{"formula": "beta-SbO2", "sg": "C2/c", "xc": "G0W0 with spin-orbit coupling", "theoretical band gap [eV]": 4.20, "observed": "SbO2 (Pna21): band gap 3.26 eV (powder, UV-vis absorption at room temperature)"}
{"formula": "MoS2", "sg": "P-6m2", "xc": "r²SCAN+rVV10", "density [g/cm³]": 4.49, "energy above competing phases [meV/atom]": 25, "cohesive energy [eV/atom]": 5.00, "observed": "MoS2 (P63/mmc): cohesive energy 5.13 eV per atom (heats of formation); MoS2 (hexagonal, P63/mmc): density 5060 kg/m³ (298 K)"}
{"formula": "PbTi(PO4)2", "sg": "C2/c", "xc": "r2SCAN", "density [g/cm³]": 4.61, "energy above competing phases [meV/atom]": -10, "cohesive energy [eV/atom]": 5.63}
{"formula": "YCo3O6", "sg": "C2/m", "xc": "r2SCAN", "bulk modulus [GPa]": 171}